First-principles data

| Compound | Space group | System | Functional | Remark | Result | experiment |
|---|---|---|---|---|---|---|
| In2SeS | P-3m1 | ε_biax = -1.5% in the (0001) plane | PBE+D3(BJ) | without LO-TO splitting | highest Γ-point phonon frequency 283 cm-1 | - |
| TiVO4 | P-421m | -3% uniaxial strain along [001] | PBE | - | density of states within about 0.4 eV of the Fermi energy 0.383 states/eV per atom; spin polarization P close to the Fermi level 79.48 %; largest local spin magnetic moment μ_spin 0.709 μB | - |
| Mo2SeS3 | - | ultrathin sheet, uniaxial strain ε_xx = +2.4%, x ∥ shortest lattice vector | PBEsol | - | in-plane strain perpendicular to the loading direction -0.569 % | - |
| Mg3Zn2CdSe6 | P31m | - | PBEsol+U | - | electron band mass 0.13 m0 | - |
| CuCl2 | - | sheet, +2% biaxial strain in its plane | HSEsol | - | net magnetization 0.33 μ_B/atom | - |
| hexagonal boron nitride | - | initially P63/mmc | r2SCAN | doubtful: it includes the strain energy of another functional's geometry | energy difference ΔE with respect to the wurtzite phase -74.84 meV/atom | - |
| CaAl2ZrO6 | R32 | - | MACE-MPA-0+D3(BJ) (machine-learned potential) | - | mean atomic volume 9.9 Å³ per atom | - |
| alpha-NaOH | Cmcm | at 1.5 GPa | HSE06@PBE | - | theoretical electronic band gap 4.81 eV | - |
| Co2OTe | P3m1 | +1.2% uniaxial strain along [11-20] | PBEsol | - | strain averaged over the two transverse directions -0.500 % | - |
| Ba2HgZnO4 | P4/mmm | ε_biax = -2% in the (001) plane | PBE | - | mean atomic volume 18.8 Å³ per atom | - |
| TaNbW2C4 | P2/m | +1% biaxial strain in the (100) plane, other dimensions held | r2SCAN | - | density of states within about 0.2 eV of the Fermi energy 0.405 states/eV per atom; strain energy per atom 5.238 meV/atom; mean biaxial stress (tension positive) 7.754 GPa | - |
| MgCd3O4 | P3m1 | under uniaxial strain of +1% in the [0001] direction, other dimensions fixed | PET-OMAD-S (machine-learned potential) | - | strain energy per atom 0.721 meV/atom; tension-positive uniaxial stress 1.516 GPa | - |
| GeSi3O8 | Cmmm | +2.4% biaxial (001) strain at constant perpendicular cell length | GLLB-SC | - | electron band mass 0.44 m0 | - |
| In4Te2SeS | P3m1 | +0.5% strain applied along the [11-20] axis | PET-OMat-S+D3(BJ) (machine-learned potential) | - | strain energy per atom 0.113 meV/atom; tension-positive uniaxial stress 0.234 GPa | - |
| rhombohedral BFO | - | ε_biax = -0.75% in the (0001) plane | PBE+U | - | largest local spin magnetic moment μ_spin 4.119 μB | BiFeO3 (R3c): ordered moment = 3.9 μB (for Fe, give or take 0.2, including the spin that spreads onto neighbouring oxygen, at 5 K, by inelastic neutron scattering, on a single crystal) |
| Na6CSe | P-6m2 | - | PET-MAD-S 1.6 (machine-learned potential) | - | single-crystal elastic constant C11 11.79 GPa; single-crystal elastic constant C12 47.92 GPa; single-crystal elastic constant C13 8.45 GPa; single-crystal elastic constant C33 40.92 GPa; single-crystal elastic constant C44 2.01 GPa | - |
| TlAl2CAs | P4mm | ε_biax = +2% in the (001) plane | PBEsol | - | theoretical electronic band gap 0.00 eV | - |
| MnRh | Pm-3m | - | r2SCAN | - | density of states within about 0.2 eV of the Fermi energy 0.825 states/eV per atom; spin polarization P close to the Fermi level 66.11 %; largest local spin magnetic moment μ_spin 3.666 μB | MnRh (tetragonal CuAu (L1_0) type, P4/mmm): ordered moment = 2.3 μB (for Mn, 77 K, neutron diffraction) |
| wurtzite boron phosphide | - | -1.5% strain applied along the [11-20] axis | MACE-MPA-0 (machine-learned potential) | - | lowest ω_opt(Γ) (< 0 if imaginary) 191.8 cm-1 | - |
| Ge2Sb2S5 | - | ultrathin sheet | PBEsol | - | electron affinity χ 4.93 eV | - |
| In2YAlN4 | I-42m | - | PET-MAD-S 1.6 (machine-learned potential) | - | single-crystal elastic constant C44 86.18 GPa; VRH Poisson's ratio 0.339; polycrystalline longitudinal sound velocity 6.079 km/s; polycrystalline transverse sound velocity 3.004 km/s; Θ_D (elastic) 409.9 K | - |
| orthorhombic germanium monosulfide | - | under uniaxial strain of +2% in the [001] direction, other dimensions fixed | rev-vdW-DF2 | doubtful | electron band mass 0.28 m0 | - |
| CrMoN2 | P3m1 | under uniaxial strain of -3% in the [1-100] direction, other dimensions fixed | PBE | - | average nearest-neighbor distance 2.036 Å; shortest Mo nearest-neighbour distance 2.038 Å; maximum distance from Mo to its first-shell neighbors 2.174 Å | - |
| In3As2Sb | P2/m | - | PBEsol | - | formation energy from the elements -0.02 eV atom⁻¹ | - |
| Cs6OBr4 | R-3c | -2.25% biaxial (10-10) strain at constant perpendicular cell length | PBEsol | - | theoretical electronic band gap 2.05 eV | - |
| YTiSi | P4/nmm | - | SevenNet-0 (machine-learned potential) | - | mean atomic volume 20.7 Å³ per atom | - |
| LiHgH2 | P4/mmm | at 10 GPa | r2SCAN | - | a-axis lattice constant 3.769 Å; lattice parameter c 2.858 Å; density 8.572 g/cm^3; average nearest-neighbor distance 2.005 Å; average distance from the Hg site to its 4 nearest neighbors 1.884 Å | - |
| gamma-CuI | F-43m | - | HSE06 | - | theoretical lowest direct band-gap energy E_dir 2.272 eV | band gap = 2.95 eV (298 K) |
| Pb3STe2 | Cmcm | - | PET-OMat-S (machine-learned potential) | - | mean atomic volume 32.8 Å³ per atom | - |
| wurtzite gallium(III) arsenide | - | - | PBEsol | - | average nearest-neighbor distance 2.449 Å; a-axis lattice constant 3.991 Å; lattice parameter c 6.578 Å; average distance from the As site to its 4 nearest neighbors 2.452 Å | a = 3.989, c = 6.564 Å (powder) |
| MoSTe | Cm | +1.5% strain applied along the [001] axis | GW (G0W0@PBEsol) | - | theoretical lowest direct band-gap energy E_dir 1.204 eV | - |
| GeSi5 | C2/m | - | r2SCAN0 | - | theoretical electronic band gap 1.66 eV | - |